First-principles data

TiWPt<sub>2</sub>Al<sub>4</sub> (Pmm2, No. 25) | GGA-PBEsol | formation energy per atom: -0.48 eV per atom
InCuS<sub>2</sub> (R-3m, No. 166) | mBEEF | electron effective mass: 0.24 mₑ [expt.: InCuS2 (I-42d): electron mass = 0.16 m_e]
NiPdSi<sub>2</sub>O<sub>8</sub> (Imm2, No. 44) | r²SCAN (remark: doubtful: the average over energy may be far from the value at the Fermi level itself, and can even change the other way) | density of electronic states g(E) within roughly 0.4 eV on either side of the Fermi level: 0.188 states/eV per atom
Heusler MnCo<sub>2</sub>Si, -1.6% biaxial strain in the (001) plane | GGA-PBEsol | ρ<sub>calc</sub>: 7.869 g/cm³ | average nearest-neighbour interatomic distance: 2.397 Å | d<sub>min</sub>(Si–first shell): 2.397 Å | longest Si–neighbour distance in the first coordination sphere: 2.397 Å | perpendicular strain ε<sub>⊥</sub> along the (001) normal: 1.904 %
ordered AgTaSe<sub>2.5</sub>S<sub>0.5</sub> (Cm, No. 8), +2% uniaxial strain along [010] | MS-B86bl | density of electronic states g(E) within roughly 0.2 eV on either side of the Fermi level: 0.036 states/eV per atom
NbS (I41md) | GFN1-xTB (tight binding) (remark: doubtful: it relaxed to a cell whose proportions differ from the given one's by over 8%) | atomic volume: 16.5 A^3/atom [expt.: NbS (P-6m2): volume = 15.55 Å³/atom (diffraction)]
Co2NbGe2 (I4/mmm) | PET-OMat-S (machine-learned potential) | lowest q = 0 optical phonon frequency ν<sub>opt</sub> (minus sign if imaginary): 116.6 cm^-1
Cs<sub>2</sub>UO<sub>2</sub>Cl<sub>4</sub> (dicesium uranyl tetrachloride) (C2/m, No. 12) | r²SCAN | longest Cs–neighbour distance in the first coordination sphere: 3.924 Å
Os<sub>2</sub>PO<sub>5</sub> (I4<sub>1</sub>/amd, No. 141), -3% uniaxial strain along [001], other dimensions held | r²SCAN (remark: doubtful) | E<sub>strain</sub>: 8.369 meV/atom
Cu8Ge (I4/mmm) | PET-OMat-S (machine-learned potential) | atomic volume: 12.2 A^3/atom
Hf<sub>2</sub>Au<sub>4</sub>Cd<sub>3</sub> (P-3m1, No. 164) | HSEsol | density of electronic states g(E) within roughly 0.2 eV on either side of the Fermi level: 0.323 states/eV per atom
CoNi<sub>12</sub>Li<sub>3</sub> (P4/mmm, No. 123) | HSE | formation energy per atom: -0.01 eV per atom
Co<sub>5</sub>GaC<sub>2</sub> (Immm, No. 71), +0.5% biaxial strain in the (001) plane | HSE | magnetic moment: 0.24 μB per atom
PdLi4 (Immm) | r2SCAN+SOC (remark: doubtful: it includes the strain energy of another functional's geometry) | formation energy per atom: -0.20 eV per atom
BiInO3 (Pnma) | SevenNet-l3i5 (machine-learned potential) | VRH shear modulus G: 48.13 GPa | Young's modulus E in the Hill approximation: 128.4 GPa | Poisson's ratio (Voigt–Reuss–Hill average): 0.334 | longitudinal sound speed in the polycrystalline material: 4.716 km s⁻¹ | shear sound speed (polycrystalline): 2.352 km s⁻¹ | Debye temperature (elastic): 324.5 K
IrSb (Fm-3m, No. 225) | RPA@r2SCAN | formation energy per atom: 0.19 eV per atom